formula, symmetry, functional, result, lab value
rhombohedral Ni₂TiTcO₆, R3̄, r²SCAN+rVV10, energy of formation -2.01 eV per atom, -
tetragonal URhPtAlSi, P4/nmm, r2SCAN, net moment 0.00 μB per atom, -
tetragonal BeCN₂, I4̄m2, "PBEsol, fully quasi-harmonic", mean linear thermal expansion at 300 K in the full quasi-harmonic approximation by PBEsol 4.1 10⁻⁶/K, -
tetragonal SrFe₂S₄, I4/m, r2SCAN, density 3.48 g/cm³; cohesive energy 4.35 eV/atom, -
monoclinic NbMoCl₈, C2, r²SCAN+rVV10, largest atomic moment 0.62 μB; magnetisation 0.00 T, -
rhombohedral Li₄Ba₅Cd₂S₉, R3m, PBEsol, net moment 0.00 μB per atom, -
rhombohedral lithium hexafluorobismuthate (LiBiF₆), R3̄, r²SCAN+rVV10, volume 12.6 Å³ per atom, volume 13.55 Å³/atom (diffraction)
chalcopyrite copper aluminum diselenide, I4̄2d, HSEsol, calculated band gap 2.29 eV, band gap 2.67 eV (295 K)